First-principles data

Task: estimate the HSE06 result for YVOSe₂ (space group C2/m, monoclinic) (at 2.5 GPa).
Answer: volume per atom 17.4 A^3/atom

Task: estimate the LAK result for PdAu₂In (space group F-43m, cubic).
Answer: volume per atom 19.0 A^3/atom

Task: estimate the PBEsol result for In5As2Sb3 (space group Imm2) (-3% biaxial strain in the (001) plane).
Answer: volume per atom 31.0 A^3/atom

Q: What does MACE-MPA-0 (machine-learned potential) give for Nb₂Ni₄Al₃Ge₃ (space group I4/mmm, tetragonal) (at 5 GPa)?
A: The volume per atom is 13.3 A^3/atom.

Q: What does AM05 give for MgZnSn (space group P63mc)?
A: The volume per atom is 20.9 A^3/atom.

Task: estimate the r2SCAN result for CsF₃ (cesium trifluoride) (space group R-3m, rhombohedral).
Answer: volume per atom 19.1 A^3/atom

Q: What does HSE06 give for SrMgBr₂ (space group R-3m, rhombohedral)?
A: The volume per atom is 51.0 A^3/atom.

Task: estimate the PBEsol result for CuBiS₂ (space group Pnma, orthorhombic) (-2.4% uniaxial strain along [001]).
Answer: volume per atom 21.1 A^3/atom
Measurements on unstrained CuBiS2 (Pnma) find a volume of 21.85 Å³/atom (diffraction).

Task: estimate the Stillinger-Weber (force field) result for ordered HgS₀.₂₅Se₀.₂₅Te₀.₅ (space group Amm2, orthorhombic).
Answer: volume per atom 29.9 A^3/atom

Task: estimate the PET-OMAD-S (machine-learned potential) result for MgScCu₂ (space group P6₃/mmc, hexagonal).
Answer: volume per atom 16.2 A^3/atom

Q: What does HSE06 give for TiHfWC₃ (space group Imm2, orthorhombic)?
A: The volume per atom is 10.8 A^3/atom.

Task: estimate the HSE06 result for K3TaSeTe3 (space group R3m).
Answer: volume per atom 38.8 A^3/atom

Q: What does SevenNet-0 (machine-learned potential) give for Ag₃AlGa₂Se₆ (space group C2, monoclinic)?
A: The volume per atom is 25.7 A^3/atom.

Task: estimate the r2SCAN+rVV10 result for 2-MnP4 (space group P-1).
Answer: volume per atom 14.4 A^3/atom
Experiment gives it a volume of 14.61 Å³/atom (diffraction).

Q: What does vdW-DF-cx give for Cu2GeS3 (space group Imm2) (-0.75% uniaxial strain along [010])?
A: The volume per atom is 18.5 A^3/atom.

Task: estimate the BEEF-vdW result for TiNbCu₃Al₃ (space group P4mm, tetragonal).
Answer: volume per atom 14.9 A^3/atom

Q: What does PBEsol give for Ca₃YAl₈ (space group P3m1, trigonal)?
A: The volume per atom is 20.6 A^3/atom.

Q: What does r2SCAN give for KCuSe (space group P-6m2)?
A: The volume per atom is 24.2 A^3/atom.
As measured, KCuSe (P63/mmc) has a volume of 24.06 Å³/atom (diffraction).

Task: estimate the PET-OMat-S (machine-learned potential) result for CoPt (space group Pmma) (remark: not the ground state).
Answer: volume per atom 13.5 A^3/atom
As measured, CoPt (P4/mmm) has a volume of 13.34 Å³/atom (diffraction).

Task: estimate the PET-MAD-S 1.6+D3(BJ) (machine-learned potential) result for Sn₃SeS₅ (space group P3m1, trigonal) (+0.75% biaxial strain in the (0001) plane).
Answer: volume per atom 23.6 A^3/atom

Q: What does HSE06 give for Ga₅N₂As₃ (space group R3m, rhombohedral) (at 9 GPa)?
A: The volume per atom is 16.6 A^3/atom.

Task: estimate the PET-MAD-S 1.6 (machine-learned potential) result for Sc3Pt2 (space group P-3m1).
Answer: volume per atom 20.3 A^3/atom

Q: What does HSE06 give for ordered In₀.₂Al₀.₈P₀.₂As₀.₈ (space group Cm, monoclinic)?
A: The volume per atom is 23.4 A^3/atom.

Q: What does r2SCAN+D4 give for InGaSe2 (space group P3m1) (at 0.5 GPa)?
A: The volume per atom is 26.6 A^3/atom.